* TaMnCoAl [F-43m], at 3 GPa: HSE06 computed minimum direct band gap 1.557 eV
* KRb3Pd2H4 [Amm2], -2.4% uniaxial strain along [010], other dimensions held: DD-RSH-CAM computed minimum direct band gap 2.628 eV
* LiSb3O4Cl2 [Amm2], +3% biaxial strain in the (100) plane, other dimensions held: PBEsol computed minimum direct band gap 2.386 eV
* In2Ga2AsSb3 [Cm], at 3 GPa: DD-RSH-CAM computed minimum direct band gap 0.701 eV
* CdGa2O4 [P-42m]: TASK computed minimum direct band gap 3.146 eV; vs experimental value: CdGa2O4 (Fd-3m): band gap = 3.5 eV (powder, diffuse reflectance)
* C1 F2 Sc2 [R-3m, No. 166]: optB88-vdW computed minimum direct band gap 1.433 eV
* Ga2 S1 Se2 [Imm2, No. 44]: vdW-DF3-opt1 computed minimum direct band gap 1.242 eV
* O3 Sr1 Ti1 [P21/m, No. 11], +3% uniaxial deformation along [001], cell otherwise fixed: HLE16 computed minimum direct band gap 3.844 eV; vs experimental value: unstrained O3 Sr1 Ti1 (cubic perovskite, Pm-3m): smallest direct gap = 3.75 eV
* Cs3F2Br [P-3m1], -4.5% biaxial strain in the (10-10) plane: LDA computed minimum direct band gap 3.941 eV
* Ag1 Rb1 S1 [P4/nmm, No. 129]: r²SCAN0 computed minimum direct band gap 2.668 eV
* N2 Si1 [Pa-3, No. 205], -1.2% (001) biaxial strain: HSE06 computed minimum direct band gap 7.348 eV
* ordered Ga0.5Al0.5As0.5Sb0.5 [Pmm2, No. 25], under 3 GPa: LDA computed minimum direct band gap 0.425 eV
* Li1 O4 Rb1 W1 [I-4, No. 82], uniaxially strained by -3.6% along [001]: r²SCAN0 computed minimum direct band gap 7.708 eV, energy relative to the unstrained structure 2.038 meV per atom, uniaxial stress σ (positive in tension) -1.071 GPa
* As1 In1 O4 [Cmcm, No. 63]: DD-PBE0 computed minimum direct band gap 4.936 eV
* Br1 Cs1 F6 [R-3m, No. 166], lattice parameters set to CsClF6 values: HSE06 computed minimum direct band gap 5.359 eV
* Al3 N1 P2 [P3m1, No. 156]: HSE06 computed minimum direct band gap 0.916 eV
* As1 K1 S2 [P-3m1, No. 164]: HSE06 computed minimum direct band gap 2.385 eV, median energy of optical transitions 4.403 eV
* Al1 P1 S3 Se1 [P1, No. 1], +1.6% (001) biaxial strain: PBEsol0 computed minimum direct band gap 3.885 eV
* ordered In0.5Al0.5P0.25As0.75 [P-4m2, No. 115]: QSGW computed minimum direct band gap 1.887 eV
* Al1 B1 N2 [Pmn21, No. 31]: MS-B86bl computed minimum direct band gap 4.868 eV
* ordered Sc0.5In0.5N [R3m, No. 160], uniaxially strained by -0.75% along [0001]: r²SCANh computed minimum direct band gap 2.305 eV
* Ca1 Pb1 Sr2 Te4 [P2/m, No. 10], uniaxially strained by +1.5% along [001]: evGW0@r²SCAN computed minimum direct band gap 3.139 eV
* C3 Si2 Ti1 [I-4m2, No. 119], uniaxially strained by -0.75% along [001]: r²SCAN0 computed minimum direct band gap 2.585 eV
* In4AlP2As3 [R3m]: mTASK computed minimum direct band gap 1.478 eV